1. Mo$_4$N$_3$H (P6$_3$/mmc, no. 194): DFT-PBEsol shear modulus of elasticity 210 GPa, Young's modulus (Y) 526 GPa
2. ThB$_{12}$ (Fm-3m, no. 225), (210) face: DFT-r2SCAN surface energy γ 2.88 J/m2
3. KBiTe$_2$ (R-3m, no. 166), temperature: 600, bands: hse06, carriers: holes, doping: 19: AMSET without the carriers' screening of phonons (r2SCAN's bands fitted to HSE06's, with spin-orbit coupling) AMSET-predicted Seebeck coefficient α at n$_h$ = 10¹⁹ cm⁻³ and T = 600 K 535 uV/K, p-type PF_max (AMSET, 600 K) 7.2 μW/(cm K²), peak thermoelectric power factor (PF) for holes along the most favorable axis calculated with AMSET at 600 K 10.2 μW/(cm K²), AMSET p-type PF_best/PF_worst at 600 K and the optimal doping for the best axis 8.5, p-type zT_max at 600 K for an assumed κ$_{lat}$ 0.37
4. SiP (P42/m), temperature: 300, carriers: holes, doping: 19: DFT-r2SCAN hole drift mobility along the second-best axis at T = 300 K from AMSET 586 cm² V⁻¹ s⁻¹, relative contribution of polar optical phonons to hole scattering in the pure crystal at 300 K 97 %, hole POP scattering rate at 300 K (undoped crystal) 9.9 per ps, hole drift mobility μ computed using AMSET at a carrier density of 10¹⁹ cm⁻³ and 300 K 170 cm² V⁻¹ s⁻¹, AMSET electrical conductivity at 300 K for a hole concentration of 10¹⁹ cm⁻³ 273 S/cm, peak thermoelectric power factor (PF) for holes along the most favorable axis calculated with AMSET at 300 K 19.8 μW/(cm K²)
5. Tl$_3$Au$_5$S$_4$ (R-3m, no. 166): DFT-r2SCAN ΔE$_f$ -0.22 eV per atom
6. NbP2 (C2/m), (10-1) surface: DFT-PBEsol surface energy γ 1.42 J/m2
7. Rb$_2$WO$_3$(TeO$_3$) (P-43m, no. 215): DFT-r2SCAN ΔE$_f$ -1.94 eV per atom
8. Sc$_2$MgAl$_5$ (P4/mmm, no. 123), spin-orbit: if heavy: DFT-r2SCAN phonon-limited resistivity at 300 K along the most conductive direction (r2SCAN, with any spin-orbit correction) 7.86 μΩ-cm, maximum-to-minimum directional resistivity ratio from r2SCAN with any spin-orbit coupling correction 1.14, Ziman resistivity ρ$_e$-ph at T = 77 K (r²SCAN plus SOC correction, if any) 0.69 μΩ-cm, temperature coefficient of the phonon-limited resistivity at 300 K (r2SCAN, with any spin-orbit correction) 0.402 % per K, electron transport relaxation time τ$_{tr}$ at 300 K (Drude model, r2SCAN, incl. any SOC correction) 20.2 fs, plasma frequency (r2SCAN, with any SOC correction) 5.44 eV
9. CuBe$_2$InSe$_4$ (I-42m, no. 121), wavelength: 470, thickness: 400, diameter: 20, bias: 0.8, gap: HSE06, bands: semilocal: HSE06, with r2SCAN's spin-orbit correction calculated band gap energy E$_g$ of the photodiode material 2.17 eV
10. Mg2HgPo3 (Fdd2): DFT-r2SCAN net magnetization 0.00 μB per atom
11. SrGe$_5$(P$_2$Se$_6$)$_3$ (Pc, no. 7): HSE06, on the structure from r2SCAN+rVV10 ε$_∞$ (HSE06) 7.65
12. ZnBeSiO$_4$ (R3, no. 146): DFT-r2SCAN mass per unit volume 3.78 g/cm3, cohesive energy (E$_{coh}$) 5.68 eV per atom
13. Ca$_2$Hg$_{11}$Pb$_5$ (P3m1, no. 156): DFT-r2SCAN shear modulus of elasticity 9 GPa, Young's modulus (Y) 26 GPa
14. hexagonal ZnB4N4 (P-6m2): r2SCAN+rVV10 smallest principal value of ħω_p 0.01 eV, ratio of the second-largest to the largest principal plasma energy 1, solar absorption efficiency of a flat surface 68 %, visible light transmittance of a film 10 nm thick 90 %, plasmonic quality factor −ε$_1$/ε$_2$ at 1550 nm 1.90, reflectance at 1550 nm 83 %
15. AlGeSi$_2$Te (R-3m, no. 166): DFT-HSE06 electron complexity factor (HSE06) 7.3, effective mass m* of electrons along the axis of smallest mass from the HSE06 hybrid functional 0.37 m_e, largest principal electron effective mass (HSE06) 0.92 m_e, minimum same-k energy spacing from the lowest conduction band to the next near the conduction band minimum in HSE06 0.02 eV, assured electron complexity factor (HSE06) 7.3, assured electron density-of-states effective mass (HSE06) 1.74 m_e
16. BiVO$_4$ (Pbcn, no. 60), temperature: 300: Boltzmann equation in PET-MAD, on a structure that the potential relaxed and DFT didn't MLIP-BTE fraction of phonon thermal conductivity arising from intermode tunneling at 300 K 37.12 %, four-phonon scattering fraction for heat-carrying phonons at 300 K (BTE, MLIP) 16.4 %, phonon mean-free-path at a normalised accumulated thermal conductivity of 0.5 at 300 K (Peierls–Boltzmann equation, ML interatomic potential) 1.6 nm, 300 K lattice thermal conductivity (LTC) along a from the Peierls–Boltzmann equation using a machine-learned potential 1.73 W/mK, bb component of the lattice thermal conductivity tensor at 300 K (BTE with MLIP force constants) 1.59 W/mK, κ$_{ph}$ ∥ c (300 K, BTE, ML potential) 0.89 W/mK; vs experimental value: BiVO4 (C2/c): thermal conductivity = 1.74 W/(m K) (polycrystal, 96% dense, 295 K, laser flash diffusivity with DSC heat capacity)
17. Cu$_2$V$_6$O$_{15}$ (P-1, no. 2): DFT-r2SCAN (remark: the magnetic order is undecided) net magnetization 0.03 μB per atom
18. Nb$_5$NiAl$_2$ (I4/mcm, no. 140): DFT-PBEsol mass per unit volume 7.38 g/cm3, energy relative to the most stable decomposition products 60 meV atom⁻¹, DOS at the Fermi level 0.74 per eV per atom
19. MnAlAsSe (R3m): DFT-r2SCAN average volume per atom 23.8 Å³/atom
20. SrO$_2$ (I4/mmm, no. 139): DFT-r2SCAN ΔE$_f$ -2.09 eV per atom; vs experimental value: formation enthalpy = -631.4 kJ/mol, or -2.181 eV/atom (298 K)
21. LiTiNbO$_5$ (Cmc2$_1$, no. 36): DFT-HSE06 calculated minimum direct band gap 4.42 eV
22. Zr2Mo3Al (P63/mmc): DFT-r2SCAN net magnetization 0.00 μB per atom
23. Sn3GeO8 (Immm), (011) surface: DFT-r2SCAN surface energy γ 1.35 J/m2
24. Sn4As3 (R-3m): r2SCAN, for the best-conducting or the mean polarisation (remark: above a zero of ε1 at 0.79 eV that is too damped to count) lowest plasmon energy for the most conductive or the average polarisation 15.62 eV